First-principles data

KPF6 (space group Fm-3m) was studied in vdW-DF3-opt1, where its average volume per atom equals 18.9 Å³ per atom. In experiments on KPF6 (Pa-3), the volume is 14.32 Å³/atom (diffraction).

NaSr2LaTe4 (space group P2/m) was studied in PBEsol (remark: doubtful), where its ε(0) equals 14.1.

TaHf2Mo3Al2 (space group C2) was studied in PBEsol (remark: without LO-TO splitting), where its maximum zone-center phonon frequency (no LO-TO splitting) equals 314 cm⁻¹.

CsPbInCl6 (space group P312) (-0.8% uniaxial strain along [11-20]) was studied in HSE06, where its average volume per atom equals 37.7 Å³ per atom.

KNa2P (space group Fm-3m) was studied in PBEsol, where its reciprocal of the direction-averaged inverse hole effective mass equals 0.304 m_0, its G_VRH equals 14.89 GPa, its VRH Young's modulus equals 37.28 GPa, its elastic stiffness constant C11 equals 41.56 GPa and its elastic stiffness constant C12 equals 16.72 GPa.

Ag2AcLaSe4 (space group P2/m) was studied in HSE06, where its electron effective mass equals 0.19 m_0.

Ba2AgSb (space group R3m) was studied in WC, where its average volume per atom equals 41.3 Å³ per atom.

Within HISS, Ti5Pb (space group P2/m) is found to have a theoretical band gap of 0.00 eV.

BiTaO4 (space group Cmc21) was studied in MACE-MPA-0+D3(BJ) (machine-learned potential), where its average volume per atom equals 13.9 Å³ per atom. In experiments on BiTaO4 (Pnna), the volume is 13.72 Å³/atom (diffraction).

Within HISS, PdSn (space group P6_3/mmc) is found to have an average volume per atom of 19.9 Å³ per atom. When PdSn (Pnma) is measured, the volume is 18.74 Å³/atom (diffraction).

ordered Cs0.5Rb0.5Br (space group P4/mmm) (in the CsRbCl2 lattice) was studied in r²SCAN, where its theoretical lowest direct bandgap equals 5.436 eV.

Within mBEEF, HfZr2S5Se (space group P3m1) (remark: doubtful: it includes the strain energy of another functional's geometry) is found to have an enthalpy of formation of -1.67 eV/atom.

Within r²SCAN, Al3N2P (space group P3m1) (under +1.5% shear between [0001] and [11-20]) is found to have a lowest ω_opt(Γ) (< 0 if imaginary) of 73.22 cm⁻¹.

Within r2SCAN+D3(BJ), HfTiS3Se (space group Cm) is found to have a theoretical band gap of 0.22 eV.

TiRhAg2Al8 (space group P422) was studied in r²SCAN, where its mass density equals 4.728 g/cm^3, its average distance from each atom to its closest neighbor equals 2.601 angstrom, its lattice constant a equals 6.273 angstrom, its cell length c equals 5.197 angstrom and its avg. NN distance at the Ag site (10 neighbors) equals 2.726 angstrom.

Within PBEsol, ordered Sn0.6Ge0.4 (space group Imm2) (under an applied pressure of 2 GPa) is found to have a lowest ω_opt(Γ) (< 0 if imaginary) of 30.69 cm⁻¹.